Calculated properties

| formula | space group | method | result | observed |
|---|---|---|---|---|
| TlBiO2 | P2 | HSE06 with spin-orbit coupling | valley splitting energy at the top of the valence band with the HSE06 hybrid functional 7 meV; difference between the minimum direct gap and the fundamental gap (HSE06+SOC) 0.05 eV | - |
| Mo2CH | I41/amd | r²SCAN | net spin moment 0.00 Bohr magnetons per atom | - |
| PuIr2B2C | I4/mmm | r²SCAN | formation enthalpy -0.59 eV/atom | - |
| CuCrSe2 | R3m | HSE06 | atomic volume 19.3 A^3/atom | volume = 18.89 Å³/atom (diffraction) |
| OsGa3 | P42/mnm | r²SCAN | formation enthalpy -0.29 eV/atom | formation enthalpy = -110 kJ/mol (298 K, direct synthesis calorimetry) |
| ZnSi2O5 | Cccm | r²SCAN | formation enthalpy -2.65 eV/atom | - |
| Na8OF3 | R-3m | r2SCAN+rVV10, for the best-conducting or the mean polarisation | lowest plasmon energy for the electric field along the most conductive direction or averaged over directions 3.03 eV | - |
| BaRu2Sn2 | Fddd | r²SCAN | hyperbolic bandwidth 0.00 eV; chroma in the L*a*b* color space 5; CIELAB lightness 75; a* value 1; CIE b* 5; planar-surface αs 51 % | - |
| WOSBr | C2 | r2SCAN+rVV10 | net spin moment 0.00 Bohr magnetons per atom | - |
| NaTi3N4 | Pmmm | r²SCAN | atomic volume 9.8 A^3/atom | - |
| Li4Br3Cl | I-42m | r2SCAN+rVV10 | formation enthalpy -1.81 eV/atom | - |
| Sr2BrCl3 | Pn-3m | r2SCAN+rVV10 | atomic volume 29.3 A^3/atom | - |